DFT results

cubic Mn3Ga in Fm-3m, at 3 gigapascals
functional: DFT (PBEsol)
net spin moment: 0.01 μ_B/atom
observed: Mn3Ga (cubic D0_3, Fm-3m): saturation moment per atom = 0.133 μB (film, 300 K, on V-buffered MgO, possible atomic disorder)

ScTiNi4Al2 in P-6m2
functional: HSE06 hybrid DFT
remark: without LO-TO splitting
highest-frequency Γ mode without LO–TO splitting: 367 cm^-1

NbSn3S5Se3 in Cm, at 0.5 gigapascals
functional: MS1
electronic density of states near the Fermi level (within about 0.4 eV): 0.303 states/eV per atom

BaCaZrTiO6 in P4mm, cell parameters taken from BaPbZrTiO6
functional: r2SCAN meta-GGA
nearest-neighbor distance averaged over all atoms: 2.102 Å
mean bond length between the Ca site and its 8 nearest neighbours: 2.686 Å

CuAl3In2Se8 in P-4
functional: DFT (PBEsol)
effective mass of electrons: 0.14 m_e

Pb5MgSe3Te3 in P3m1
functional: r2SCAN meta-GGA
harmonic mean of the directional hole effective masses: 0.159 m_e

Fe2Hf3Si4 in C2/m
functional: DFT (PBEsol)
formation energy: -0.79 eV atom⁻¹

Cu3Co2PtNi2 in Fmmm
functional: DFT (PBEsol)
net spin moment: 0.58 μ_B/atom

HfPdSb in P-62m
functional: PET-OMat-S (machine-learned potential)
modulus of rigidity (Hill average): 36.31 GPa
modulus of elasticity (Hill average): 99.57 GPa
elastic constant C11: 163.2 GPa
elastic constant C12: 102.8 GPa
elastic constant C13: 115.8 GPa
elastic constant C33: 165.2 GPa

MgNb2O6 in P-31m, cell parameters taken from MgV2O6
functional: HSE12
theoretical smallest direct gap: 5.278 eV
observed: unstrained MgNb2O6 (Pbcn): optical gap = 4.2 eV (single crystal, 15 K, optical absorption edge)

BaLaCuS2Se in Cmcm, +3% biaxial strain parallel to (100)
functional: DFT (PBEsol)
E(ε) − E(0): 10.95 meV per atom
average in-plane normal stress (+ tensile, − compressive): 2.307 GPa

Sc2FeIn4Sn2 in I4/mmm
functional: DFT (PBEsol)
B0: 77 GPa

vacancy-ordered double perovskite Rb2SeBr6 in Fm-3m, -2.4% uniaxial strain along [111]
functional: SevenNet-l3i5 (machine-learned potential)
V/N: 35.3 Å^3/atom

GaAl4As5 in I-4m2
functional: vdW-DF
remark: doubtful
effective mass of electrons: 0.19 m_e

Ti2MnIr2PdAl2 in P-4m2, +1.6% biaxial strain parallel to (001)
functional: r2SCAN meta-GGA
electronic density of states near the Fermi level (within about 0.2 eV): 0.324 states/eV per atom
average in-plane normal stress (+ tensile, − compressive): 4.085 GPa

TiPtGe in P4/nmm, +2.25% (001) biaxial strain, out-of-plane dimension fixed
functional: rMS-RPBEl
electronic density of states near the Fermi level (within about 0.2 eV): 0.319 states/eV per atom
E(ε) − E(0): 13.17 meV per atom
average in-plane normal stress (+ tensile, − compressive): 6.225 GPa

Ti2FeAuCo2Al2 in P-4m2
functional: MS-B86bl
remark: not the ground state; doubtful
electronic density of states near the Fermi level (within about 0.2 eV): 0.345 states/eV per atom
DOS spin polarization near EF: 28.87 %
largest local magnetic moment (spin contribution): 1.444 μB

PuIn2 in Cmmm, +1.5% biaxial strain in the (100) plane
functional: HSE06 hybrid DFT
remark: not the ground state
theoretical electronic band gap: 0.00 eV

MgZrNi4 in F-43m
functional: PBEsol+DMFT
largest paramagnetic-state d-shell local moment at long times: 0.063 μB
largest instantaneous d-shell moment m_inst: 1.003 μB
mass enhancement factor: 1.361

monoclinic MgWO4, ε_[100] = -0.75%, uniaxial
functional: DFT (PBEsol)
E(ε) − E(0): 0.362 meV per atom
σ (uniaxial, tension positive): -1.186 GPa

SrCu3Ge4O12 in Im-3, +2% biaxial strain parallel to (001)
functional: DFT-LDA
largest local magnetic moment (spin contribution): 0.573 μB

NaAu2As in Cmcm
functional: DFT (PBEsol)
formation energy: -0.18 eV atom⁻¹

As2STe2 in R-3m, cell parameters taken from Sc2STe2
functional: SCAN
theoretical smallest direct gap: 0.763 eV

MgTi3Ir2NiIn2 in Amm2
functional: r2SCAN meta-GGA
density ρ: 9.531 g cm⁻³
nearest-neighbor distance averaged over all atoms: 2.594 Å
unit cell dimension a: 3.060 Å
b-axis lattice constant: 12.98 Å
lattice constant c: 7.376 Å
mean bond length between the Ti site and its 13 nearest neighbours: 2.925 Å

NiCl2 in P2_1/c
functional: HSE06 hybrid DFT
theoretical electronic band gap: 2.69 eV
observed: NiCl2 (R-3m): band gap = 4.7 eV (single crystal, 100 K, photoconductivity)

CaSbO3 in R-3
functional: vdW-DF2
V/N: 15.3 Å^3/atom

L21 MnCo2Ge
functional: DFT (PBEsol)
theoretical electronic band gap: 0.00 eV
observed: band gap = 0 eV (L21 Heusler, metallic, no gap)

Ti3S3Se2Te in P3m1
functional: rev-vdW-DF2
electronic density of states near the Fermi level (within about 0.2 eV): 0.353 states/eV per atom

ScTiMn2 in P4/mmm
functional: vdW-DF-cx
net spin moment: 0.63 μ_B/atom

VReFe4 in F-43m, +2% biaxial strain in the (001) plane
functional: LDA (VWN)
net spin moment: 0.55 μ_B/atom

Ag3PSe4 in Pmn21, -1.5% biaxial strain in the (001) plane
functional: r2SCAN meta-GGA
V/N: 24.0 Å^3/atom

ScTi2B6 in P6/mmm
functional: r2SCAN+rVV10
electronic density of states near the Fermi level (within about 0.4 eV): 0.189 states/eV per atom